Calculated properties

BST50 (P4/mmm) | r2SCANh | calculated least direct gap: 3.27 eV | calculated band gap with spin-orbit coupling: 3.04 eV | density: 5.66 g/cm³ | energy above competing phases: 5 meV/atom; vs expt.: Ba0.5Sr0.5TiO3 (alloy, Pm-3m): optical gap 3.2 eV (film, spin-coated at 8000 rpm on Si, annealed at 850 C, Tauc plot from reflectance); BaSrTi2O6 (alloy, Pm-3m): smallest direct gap 3.96 eV (film, optical transmittance)
Pb₄AgO₄Cl (P4/n) | HSE06 | calculated band gap: 3.02 eV
Nb₂Ta₅ (I4/mmm), (110) facet | r²SCAN | work function: 4.78 eV
DyGa3 (R-3m), (10-11) surface | r²SCAN | surface energy: 1.09 J/m2
In₂ZnGeN₄ (I-42m) | HSE06 | calculated band gap: 1.58 eV
zeta-Ti₄N₃ | a learned potential, on slabs that it relaxed and DFT didn't | mean surface energy of the equilibrium shape, from slabs that a learned potential relaxed and DFT didn't: 2.11 J/m² | share of the equilibrium shape on its main form of face, from slabs that a learned potential relaxed and DFT didn't: 87 % | flatness of the equilibrium shape, from slabs that a learned potential relaxed and DFT didn't: 1 | elongation of the equilibrium shape, from slabs that a learned potential relaxed and DFT didn't: 1.02 | sphericity of the equilibrium shape, from slabs that a learned potential relaxed and DFT didn't: 0.83
ScSi3 (Cmcm), (111) surface | r²SCAN | work function: 3.97 eV
HfTe3 (P21/m) | rev-vdW-DF2 | formation energy: -0.62 eV/atom
ordered Mg₀.₂₅Cd₀.₇₅Te (Amm2), arsenic substitutional on tellurium | r2SCAN+rVV10, against HSE06's band edges | defect's acceptor level, above the valence-band top: 0.38 eV | defect's deepest level, from the nearer band edge: 0.38 eV | peak of the defect's emission: 1.27 eV | defect's classical barrier to capture: 1.55 eV
Sc₂S (P4/nmm), interstitial helium atom | r²SCAN | binding energy of one added He atom: -1.79 eV | volume that one added He atom takes up: 4.8 Å³ | change of the cell's net moment with one He atom added: -1 μB
CuSn2Sb3 (Cc), (11-1) surface | the study of adsorption in HSE06 (starting from r2SCAN's structures) (remark: at this coverage; on one of two sides that nearly tie) | adsorption energy of H less that of N by HSE06: -1.74 eV
pyrochlore gadolinium hafnate, (111) facet | r2SCAN+rVV10 (remark: may be polar) | surface energy: 1.81 J/m2
BaHf(BO3)2 (R-3) | r²SCAN | density: 5.53 g/cm³ | energy above competing phases: -34 meV/atom | cohesive energy: 6.99 eV/atom
IrFe₅ (Cmmm) | r²SCAN | net magnetic moment: 2.44 μB/atom
MnZn₃Hg₈Te₁₂ (P1), (011) facet | r2SCAN+rVV10 | surface energy: 0.30 J/m2
GaY₂C (P6₃/mmc) | r²SCAN | formation energy: -0.45 eV/atom